osbornite (TiN), -2% strain applied along the [001] axis by PBE+D3(BJ)-ATM → volume 9.2 Å³/atom; vs experiment: unstrained TiN (Fm-3m): volume = 9.51 Å³/atom (diffraction)